Within PBE, Cs4FeO4 (space group I-4) is found to have a net magnetic moment of 0.00 μB per atom.
Within r2SCAN0, alpha-BeCl2 (space group Ibam) is found to have a volume of 23.7 Å³ per atom. Measurements on it find a volume of 22.58 Å³/atom (diffraction).